Crystal; Symmetry; Case; Theory; Volume per atom [Å³ per atom]; experiment
hcp Ar; P63/mmc; -; PBEsol+D3(BJ); 36; -
trigonal SrMgCu2Si2; P-3m1, trigonal; -; HSEsol; 18; -
Cu3Si2; R-3m; -; r2SCAN+SOC; 12; -
orthorhombic TiRhPdAg; Pmmm, orthorhombic; -; PBEsol; 15; -
rhombohedral ordered Ge0.7Si0.3; R3m, rhombohedral; +2.4% biaxial strain in the (11-20) plane; PBEsol; 23; -
tetragonal Ca2SbH; P4/nmm, tetragonal; -; PBEsol; 22; -
orthorhombic In4GaAsSb4; Imm2, orthorhombic; -; PBEsol; 32; -
hexagonal MoZr3Nb2N6; P-6m2, hexagonal; -; SCAN+rVV10; 11; -
tetragonal TbNbSi; P4/nmm, tetragonal; -; PBEsol; 20; -
hexagonal Zr4AlC2Sb; P-6m2, hexagonal; -; r²SCAN; 18; -
ramsdellite-type TiO2; -; at 20 GPa; PET-OMAD-S (machine-learned potential); 9; TiO2 (Pnma) at ambient pressure: volume 11.43 Å³/atom (diffraction)
CeFeGe3; I4mm; -1% uniaxial strain along [001]; r²SCAN; 18; -
monoclinic SrCa5Te6; C2/m, monoclinic; -; B1WC; 32; -
rhombohedral AgTaCl6; R-3, rhombohedral; -0.75% biaxial strain in the (0001) plane; r²SCAN; 25; -
trigonal GeTiS2Se2; P3m1, trigonal; -; r2SCAN+rVV10; 21; -
monoclinic Ga4AlPN3Sb; Cm, monoclinic; -; PET-MAD-S 1.6 (machine-learned potential); 15; -
hexagonal CsAcSe2; P6_3/mmc, hexagonal; +0.8% biaxial strain in the (11-20) plane; optB86b-vdW; 38; -
chalcopyrite AgAlS2; -; at 0.5 GPa; MACE-MPA-0+D3(BJ) (machine-learned potential); 21; AgAlS2 (I-42d) at ambient pressure: volume 20.80 Å³/atom (diffraction)
ferroelectric LiTaO3; R3c, rhombohedral; +0.8% biaxial strain in the (10-10) plane; PET-MAD-S 1.6 (machine-learned potential); 11; unstrained LiTaO3 (R3c): volume 10.56 Å³/atom (diffraction)
tetragonal Cu2CdI4; P-42m, tetragonal; -; PBEsol; 32; -
orthorhombic Hg3BeSeTe3; Pmm2, orthorhombic; -; ωB97X; 30; -
trigonal ordered Sn0.25Ge0.125Si0.625; P3m1, trigonal; +1.6% biaxial strain in the (0001) plane; HSE06; 24; -
tetragonal TaMoN; P4/nmm, tetragonal; -; r²SCAN; 12; volume 12.34 Å³/atom (diffraction)
Cu; Fm-3m; -2% uniaxial strain along [001]; GFN1-xTB (tight binding); 14; unstrained Cu (Fm-3m): volume 11.60 Å³/atom (diffraction)
tetragonal BeAg2SnTe4; I-4, tetragonal; -; MACE-MPA-0 (machine-learned potential); 31; -
HgAt2; P42/nmc; -; r2SCAN+D3(BJ); 44; -
Cu3AgCl4; I-42m; -0.8% biaxial strain in the (001) plane; HSEsol; 21; -
TaAl5; P4/mmm; -; HSE06; 16; -
tetragonal LaAs2O4I; P4/mmm, tetragonal; -; r²SCAN; 17; -
27R-SiC; R3m, rhombohedral; +1% uniaxial strain along [0001]; PET-OMat-S (machine-learned potential); 11; unstrained SiC (27-layer polytype, R3m): volume 10.34 Å³/atom (diffraction)
cubic Cs2RbScF6; Fm-3m, cubic; -; PBEsol; 20; -
V3Mn2Pd; P4/mmm; -; HSE06; 12; -